Formula & Symmetry & System & experimental value & Method & Remark & Result \\
\hline
Pt$_{12}$Cr$_{3}$Mn & #229 & - & - & PBEsol & - & bulk modulus 261 GPa \\
BaTiAs2O8 & P-3 & N substituting for O (4-fold site), 1 in 24 & - & r2SCAN+rVV10 & - & substitution energy 5.33 eV \\
B2 cobalt monoaluminide & - & - & a = 2.86 Å & PBEsol & - & lattice constant a 2.822 Å \\
AsP & - & two-dimensional crystal & - & r2SCAN+D3(BJ) & - & ionization energy 6.02 eV \\
CaCu2O3 & Pmmn & Sb substituting for Ca, 1 in 8 & - & r2SCAN & - & lattice constant a 4.149 Å; lattice constant b 9.980 Å; lattice constant c 3.601 Å; mean distance from the doped site to its 6 nearest neighbours 2.406 Å; change in volume per atom 2.201 % \\
Au$_{4}$TiMg(110) surface & #123 & slab thickness = 7.2 Å & - & r2SCAN+SOC & - & density of states within about 0.2 eV of the Fermi level 0.726 states/eV per atom \\
VAgK$_{2}$Cl$_{6}$ & #164 & v$_\text{K}^{×}$ center, 30 atoms per supercell & - & r2SCAN & - & density of states within about 0.4 eV of the Fermi level 0.346 states/eV per atom; spin polarisation near the Fermi level 67.86 %; net spin moment of the cell 5 μB; largest spin moment on one atom 1.623 μB \\
PbTe$_{2}$ & #140 & P$_\text{Te}$ center, sublattice concentration 1/16 & - & LDA & doubtful: it includes the strain energy of another functional's geometry & substitution energy 0.87 eV \\
Mo4SSeTe6 & P1 & Sc_Mo defect (site 2 of 4), 1-in-16 replacement & - & r2SCAN & doubtful: it includes the strain energy of another functional's geometry & substitution energy -1.73 eV \\
ScSbSe$_{2}$Te & #8 & - & - & r2SCAN+rVV10 & - & hole mass (harmonic mean over directions) 0.295 m_e \\
AgAu$_{2}$Pd$_{4}$ & #1 & - & - & r2SCAN & - & density of states within about 0.4 eV of the Fermi level 0.983 states/eV per atom \\
tetragonal CeC2 & I4/mmm & (110) surface, 7.9 Å film & - & HSE06 & - & density of states within about 0.2 eV of the Fermi level 0.806 states/eV per atom \\
Hf$_{15}$Te$_{10}$Br$_{2}$ & #8 & middle pair & - & r2SCAN+rVV10 & doubtful: it includes the strain energy of another functional's geometry & interaction energy of the pair (negative for attraction) -0.019 eV \\
V$_{2}$Ta$_{2}$CN$_{3}$ & #156 & C$_\text{i}^{×}$ center, 32-atom supercell, elemental reference states & - & vdW-DF2 & doubtful: it includes the strain energy of another functional's geometry & defect formation energy 1.98 eV \\
Sc2Rh4Zn2B & I4/mmm & - & - & PBEsol & - & bulk modulus 172 GPa \\
SnSb2Te4 & R-3m & - & a = 4.298, c = 41.57 Å (X-ray diffraction) & r2SCAN+rVV10 & - & lattice constant a 4.332 Å; lattice constant c 42.10 Å \\
LiO (dilithium peroxide) & #187 & - & LiO (P63/mmc): bulk modulus 94.77 GPa (powder, synchrotron XRD in a diamond anvil cell to 57 GPa) & MACE-MPA-0+D3(BJ) (machine-learned potential) & - & bulk modulus 67 GPa \\
SnRh$_{4}$Y$_{2}$Mg$_{2}$Si$_{3}$ & #8 & - & - & PET-OMat-S (machine-learned potential) & - & transverse speed of sound in a polycrystal 2.859 km/s; elastic Debye temperature 363.3 K \\
GaYF$_{6}$ & #225 & - & - & HSE06 & - & theoretical widest gap near the Fermi level 8.996 eV; theoretical gap between filled and empty levels 8.996 eV \\
AgCrP$_{2}$S$_{6}$ (silver chromium thiophosphate) & #13 & two-dimensional crystal, 1L nanosheet & - & LDA & not the ground state & ionization energy 6.02 eV \\
Sn$_{2}$GaAu$_{2}$ & #36 & In$_\text{Ga}$ center, sublattice concentration 1/6 & - & BEEF-vdW & doubtful: it includes the strain energy of another functional's geometry & substitution energy 0.13 eV \\
Zr3Pt4Si4 & Immm & - & - & LAK & - & theoretical band gap 0.00 eV \\
PtZr$_{2}$Si$_{2}$(100) surface & #71 & slab thickness = 3.8 Å & - & r2SCAN & doubtful & density of states within about 0.2 eV of the Fermi level 0.926 states/eV per atom \\
Au$_{2}$NiFe & #99 & - & - & PBEsol & - & density of states within about 0.4 eV of the Fermi level 0.781 states/eV per atom; spin polarisation near the Fermi level -57.43 %; largest spin moment on one atom 2.791 μB \\
Co$_{2}$FeW & #123 & Mn$_\text{Fe}$ center, sublattice concentration 1/8 & - & r2SCAN+rVV10 & - & density of states within about 0.4 eV of the Fermi level 0.563 states/eV per atom; spin polarisation near the Fermi level -18.43 %; net spin moment of the cell 16.29 μB; largest spin moment on one atom 2.260 μB \\
MnCr$_{2}$Ti & #216 & Sn$_\text{Cr}$ center (next to 4 Cr and 4 Ti), sublattice concentration 1/16 & - & r2SCAN-L & doubtful: it includes the strain energy of another functional's geometry & substitution energy 0.98 eV \\
CsH (caesium hydride) & #187 & Rb$_\text{Cs}$ center, sublattice concentration 1/18 & CsH (Fm-3m): band gap 4.4 eV (at zero pressure) & HSE06 & - & theoretical widest gap near the Fermi level 3.550 eV; theoretical gap between filled and empty levels 3.550 eV \\
VW$_{2}$Ta$_{2}$C$_{5}$(110) surface & #139 & slab thickness = 4.4 Å & - & HSE06 & - & work function 3.60 eV \\
In$_{2}$Te & - & thin film exposing the (100) face, ≈9 Å thick, In → Tl substitution at the outermost In sites & - & r2SCAN & - & work function 3.61 eV \\
SrZn2 & P63/mmc & - & - & r2SCAN & - & energy of formation -0.20 eV/atom \\
Fe$_{4}$ScAs$_{2}$(100) surface & #136 & slab thickness = 10.4 Å & - & HSE06 & - & net moment 1.53 μB/atom \\
Al$_{3}$Fe$_{4}$Mn(110) surface & #123 & slab thickness = 7.9 Å & - & PBEsol & - & work function 4.74 eV \\